ZrMnCo3Cu (R3m); r²SCAN (remark: doubtful); largest normal-mode wavenumber at the simulation cell's Brillouin-zone center 354.1 cm-1; E<sub>mix</sub> (ref. ZrCo<sub>4</sub>Cu and ZrMn<sub>4</sub>Cu, both F-43m) -135.3 meV per atom
PbCl4 (I-42m), at 4.5 GPa; PET-OMat-S+D3(BJ) (machine-learned potential) (remark: without LO-TO splitting); highest optical phonon frequency at Γ 344 cm-1
rhombohedral Sr<sub>2</sub>PtCo<sub>3</sub> (R-3m, #166); MACE-MPA-0 (machine-learned potential); bulk modulus B 86 GPa
rhombohedral Zn<sub>3</sub>InAlS<sub>6</sub> (R3m, #160); r2SCAN+D3(BJ)-ATM; calculated smallest valence-to-conduction band gap at the same k-point 0.189 eV
rhombohedral ScZn<sub>3</sub>GaSe<sub>6</sub> (R3m, #160); HSE; heat of formation -1.01 eV atom⁻¹
orthorhombic TiSe<sub>2</sub> (Pbca, #61); PBEsol+DMFT; calculated energy band gap 0.26 eV; vs lab value: TiSe2 (1T, normal state (1x1x1), P-3m1): band gap = 0.08 eV (300 K, ARPES)
tetragonal V<sub>2</sub>RhPt (P4/mmm, #123); HISS; DOS near E<sub>F</sub> (about ±0.4 eV) 0.579 states/eV per atom
cubic Zr<sub>3</sub>GaC (Pm-3m, #221); r2SCAN-L; heat of formation -0.59 eV atom⁻¹
tetragonal LaMo<sub>2</sub>Si<sub>2</sub>N (I4/mmm, #139); r²SCAN; DOS near E<sub>F</sub> (about ±0.2 eV) 0.319 states/eV per atom; direction-averaged Drude plasma frequency 2.649 eV; intraband plasma frequency ω<sub>p</sub> (E ∥ ab) 3.067 eV; free-carrier plasma energy in the c direction 1.496 eV; ρ × λ (directional average) 29.27 10⁻¹⁶ Ω m²; in-plane ρ<sub>0</sub> × λ (⊥ c) 21.56 10⁻¹⁶ Ω m²
monoclinic Fe<sub>2</sub>Pt<sub>2</sub>Ga (C2/m, #12); GGA-PBEsol; lattice constant a 8.387 Å; b-axis lattice constant 3.720 Å; c 5.830 Å; volumetric mass density 14.13 g/cm³; average nearest-neighbor distance 2.579 Å; average bond length from Ga to its 12 closest atoms 2.668 Å
rhombohedral Pb<sub>2</sub>Ge<sub>2</sub>S<sub>3</sub>Se (R-3m, #166); PET-OMAD-S (machine-learned potential); minimum optical phonon frequency ω<sub>min</sub> at the Γ point (imaginary modes negative) -60.36 cm-1
In2Ga2SSe3 (Cm); PET-OMat-S+D3(BJ) (machine-learned potential); shear modulus (VRH average) 17.25 GPa; E<sub>Hill</sub> 43.33 GPa; polycrystalline Poisson's ratio ν (Hill average) 0.256
monoclinic Se (C2/m, #12), P = 1 GPa; rVV10 (remark: without LO-TO splitting); highest optical phonon frequency at Γ 347 cm-1; vs lab value: Se (P3221) at ambient pressure: highest zone-centre phonon = 237 cm⁻¹ (Raman-active A1 mode)
tetragonal ordered Mg<sub>0.5</sub>Cd<sub>0.5</sub>At<sub>2</sub> (I4<sub>1</sub>/a, #88); HSEsol; calculated energy band gap 2.40 eV
Ba2Ag2Al (Immm); HSE; calculated energy band gap 0.00 eV
monoclinic Lu<sub>2</sub>BiAsO<sub>8</sub> (C2, #5); PET-OMat-S (machine-learned potential); mean atomic volume 12.3 Å^3/atom